## tetragonal strontium magnesium tungstate
r2SCAN meta-GGA results
magnetic moment: 0.00 Bohr magnetons per atom

## Ga₂Cu₂Li₄Cs₄Se₅S₃ in C2, #5
HSEsol results
calculated band-gap energy: 2.76 eV

## Zn₂MgN₂ in P3̄m1, #164
HSE06 hybrid DFT results
calculated band-gap energy: 1.45 eV

## KBa7Sr7Cm(O2)16 in P1
r2SCAN meta-GGA results
remark: the magnetic order is undecided
site magnetic moment (max.): 6.42 μ_B
μ_0M: 0.11 T
ferromagnetic stabilization energy relative to the lowest competing magnetic order: 0.0 meV per magnetic atom

## TaSmNd₂N₄ in C2/c, #15
DFT (PBEsol) results
density: 9.81 g/cc
signed distance to the hull of all other phases (positive above): 26 meV atom⁻¹
density of states at the Fermi energy: 0.23 per eV per atom

## KBaHgS2F in Pmmn
r2SCAN+rVV10 results
G: 21 GPa
Young's modulus: 55 GPa

## HgCu₁₆Sr₇O₂₄ in Pmm2, #25
r2SCAN+U results
G: 42 GPa
Young's modulus: 110 GPa

## chromia in R3̄c, #167
HSE06 hybrid DFT results
volume per atom: 9.6 A^3/atom
measured: volume = 9.64 Å³/atom (diffraction)

## ZrIn in Cmcm, (010) surface
DFT (PBEsol) results
γ_surf: 1.27 J m-2

## CoGa2Al2 in P4mm
r2SCAN meta-GGA results
magnetic moment: 0.00 Bohr magnetons per atom

## Sc16CdGe11 in P-4
r2SCAN meta-GGA results
remark: the magnetic order is undecided
magnetic moment: 0.05 Bohr magnetons per atom

## Ga₅CoTi (1 1 3) in P4/mmm, #123, nonmagnetic calculation
r2SCAN+rVV10 results
work function Φ: 4.47 eV

## CuCdGaS3 in Cm
r2SCAN meta-GGA results
G: 28 GPa
Young's modulus: 74 GPa

## TiFeN₂ in Fd3̄m, #227
revTPSS results
site magnetic moment (max.): 3.37 μ_B
μ_0M: 1.22 T
magnitude of the spin polarization at the Fermi level: 78 %
ferromagnetic stabilization energy relative to the lowest competing magnetic order: 8 meV per magnetic atom

## NbTaC in Pnma, #62
DFT (PBEsol) results
G: 143 GPa
Young's modulus: 362 GPa

## AuPt₇Cu₆Ca₂O₂₄ in P1̄, #2
r2SCAN meta-GGA results
density: 9.41 g/cc
signed distance to the hull of all other phases (positive above): 60 meV atom⁻¹
cohesive energy E_c: 4.35 eV per atom
density of states at the Fermi energy: 0.04 per eV per atom

## AlTa₂Ti₂C₃ (101̄7) in R3̄m, #166
r2SCAN meta-GGA results
γ_surf: 2.41 J m-2

## cubic antiperovskite AuCa₃N (1 0 0)
DFT (PBEsol) results
γ_surf: 0.68 J m-2

## In₃TlP₄ in P4̄3m, #215
r2SCAN+rVV10 results
calculated band-gap energy: 0.54 eV

## OsTeS in P2₁3, #198
r2SCANh results
magnetic moment: 0.00 Bohr magnetons per atom

## Zr₂Y₂Ba₃Si₁₆N₂₈ in Cm, #8
r2SCAN meta-GGA results
bulk modulus: 196 GPa

## Ti₂FeMnAcBa₃O₁₂ in I4₁/amd, #141
r2SCAN meta-GGA results
magnetic moment: 0.00 Bohr magnetons per atom

## calcium gallate (3 1 1) in Fd3̄m, #227
r2SCAN meta-GGA results
γ_surf: 0.94 J m-2

## alpha-zinc diphosphide (0 0 1)
r2SCAN+rVV10 results
semilocal ionization energy: 5.12 eV
electron affinity (semilocal DFT): 3.54 eV